Compound & Symmetry & Case & Theory & Average volume per atom [Å^3/atom] & experiment \\
\hline
ordered Ga0.75Al0.25N & R-3m & (0001) plane strained biaxially by +1.5% & PET-OMat-S (machine-learned potential) & 9.7 & - \\
NbLaO4 & Cmmm & - & MACE-MPA-0 (machine-learned potential) & 15.2 & NbLaO4 (C2/c): volume = 13.85 Å³/atom (diffraction) \\
ordered In0.5Ga0.5Sb & F-43m & - & GGA-PBEsol & 31.6 & - \\
ordered Cd0.5Hg0.5Te & P3m1 & P3m1 configuration, 25% heteroatomic pairs & Stillinger-Weber (force field) & 33.8 & - \\
Sn2GeSiO8 & Cmm2 & -3% [001] uniaxial strain & SevenNet-0 (machine-learned potential) & 10.6 & - \\
ordered ZnSe0.5Te0.5 & P3m1 & (11-20) plane strained biaxially by -1% & PBEsol+U & 24.1 & - \\
CuPt-ordered In2PAs & R3m & +1.5% biaxial strain in the (10-10) plane & GFN1-xTB (tight binding) & 27.6 & - \\
W3MoTeSe7 & Pm & - & MACE-MPA-0+D3(BJ) (machine-learned potential) & 21.1 & - \\